Calculated properties

DFT-PBEsol gives cubic gallium arsenide [F-43m] (on the lattice of GaP) (remark: without LO-TO splitting) a highest-frequency Γ mode without LO–TO splitting of 305 cm-1. When unstrained GaAs (F-43m) is measured, the highest zone-centre phonon is 268.2 cm⁻¹ (far-infrared ellipsometry). DFT-PBE gives half-Heusler MgAuSn [F-43m] (remark: without LO-TO splitting) a highest-frequency Γ mode without LO–TO splitting of 196 cm-1. DFT-PBEsol predicts that B3 aluminum arsenide (+6.75% shear strain between [110] and [001]) (remark: without LO-TO splitting) has a highest-frequency Γ mode without LO–TO splitting of 359 cm-1. Experimentally, unstrained AlAs (zinc blende, F-43m) has a highest zone-centre phonon of 363 cm⁻¹ (Raman). r²SCAN+rVV10 predicts that monoclinic PtHfS2Se2 [P2/m] (remark: without LO-TO splitting) has a highest-frequency Γ mode without LO–TO splitting of 328 cm-1.